First-principles data

formula & symmetry & system & method & remark & calculated band gap [eV] & experiment \\
\hline
Fe3CoPt8 & P2/m & - & DFT (PBEsol) & not the ground state & 0.00 & - \\
La2ScAlO6 & R-3 & -0.8% biaxial strain in the (0001) plane & DFT (PBE) & - & 4.49 & - \\
Ge$_2$Sb$_2$Se$_2$Te$_3$ & Cm & +1.5% uniaxial strain along [100] & vdW-DF-cx & doubtful: the gap is so narrow that the bands may be crossed or inverted & 0.09 & - \\
ordered ZnSn$_{0.5}$Si$_{0.5}$O$_3$ & R3 & +0.8% biaxial strain in the (0001) plane & GLLB-SC & - & 4.35 & - \\
Pb$_6$C$_5$Ge & Cm & - & DFT (PBEsol) & - & 0.00 & - \\
Co4HfZrSi4 & C2/m & - & optB86b-vdW & - & 0.00 & - \\
MgAgAs-type NiLuSb & - & - & DFT (PBE) & - & 0.19 & - \\
rock-salt PbSe & Fm-3m & - & DFT (PBEsol) & - & 0.35 & band gap = 0.26 eV (295 K, optical absorption edge) \\
CdCl2-type CoCl2 & R-3m & -0.8% uniaxial strain along [11-20] & rVV10 & - & 0.50 & unstrained CoCl2 (R-3m): optical gap = 3.35 eV (single crystal, charge-transfer absorption edge) \\
InCu$_2$ScO$_4$ & P-3m1 & - & mBJ & - & 1.03 & - \\
ordered In$_{0.25}$Ga$_{0.75}$Te & P3m1 & - & r²SCAN+D3(BJ) & - & 0.27 & - \\
ordered Sc$_{0.5}$Ga$_{0.5}$BN$_2$ & P-42m & +1.6% uniaxial strain along [110], other dimensions held & SCAN & - & 2.66 & - \\
CdSiO3 & C2/m & on the lattice of HgSiO3 & HSE06@PBE & - & 3.53 & unstrained CdSiO3 (P21/c): band gap = 5.1 eV (powder, 10 K, synchrotron UV-VUV luminescence excitation edge) \\
MgNaAs & P4/nmm & - & HSE06@PBE & - & 1.73 & - \\
CdZnSSe & P3m1 & +2.4% uniaxial strain along [0001] & HSEsol & - & 1.45 & Cd0.5Zn0.5S0.5Se0.5 (wurtzite, P63mc): band gap = 2.43 eV (film, 300 K, optical transmission) \\
MoSeTe & - & sheet, on the lattice of HfSeTe & DFT (PBEsol) & - & 0.00 & - \\
rorisite (CaFCl) & - & - & HSEsol & - & 7.15 & - \\
Nb$_2$Ba$_4$O$_9$ & P6$_3$/m & +2.4% biaxial strain in the (0001) plane, other dimensions held & DFT-LDA & - & 3.51 & - \\
ZrMoP2 & Imm2 & +1% uniaxial strain along [001] & DFT (PBEsol) & - & 0.00 & - \\
AlGaMgSe$_4$ & I-4 & at 2 GPa & HSE06 hybrid DFT & - & 3.45 & - \\
ordered In$_{0.5}$GaAl$_{0.5}$O$_3$ & R3 & - & HSE06 hybrid DFT & - & 4.39 & - \\
Zr$_2$Hf$_2$C$_3$N & R3m & +1.5% uniaxial strain along [0001] & DFT (PBEsol) & - & 0.00 & - \\
zinc-blende GaAs & F-43m & -0.8% biaxial strain in the (001) plane & HSE06@PBE & - & 0.91 & unstrained GaAs (sphalerite, F-43m): band gap = 1.42 eV (298 K) \\
CSiO$_4$ & R-3m & - & HSE06@PBE & - & 7.43 & - \\
MnFe2Ni9 & P4/mmm & +1.5% biaxial strain in the (110) plane & revPBE & - & 0.00 & - \\
CoAl2O4 & Fd-3m & +3.6% biaxial strain in the (001) plane, other dimensions held & HSE06 hybrid DFT & - & 4.76 & CoAl2O4 (Fd-3m): band gap = 3.9 eV (powder, nanostructure, diffuse reflectance) \\
C & - & sheet, +4.8% biaxial strain in its plane & HSE06 hybrid DFT & - & 0.00 & - \\
fluorite CaF$_2$ & - & +2% biaxial strain in the (001) plane & PBE0@PBE & - & 10.00 & unstrained CaF2 (fluorite, Fm-3m): band gap = 12.0 eV \\
Co$_2$LuGeSi & I4mm & - & RPBE & - & 0.00 & - \\
ordered Ge$_{1.5}$Si$_{1.5}$N$_4$ & R-3m & - & LAK & - & 2.62 & - \\
HfTaTe$_4$ & P2/m & - & SCAN & - & 0.00 & - \\
In$_2$Li$_3$ & P-3m1 & - & DFT (PBE) & - & 0.00 & - \\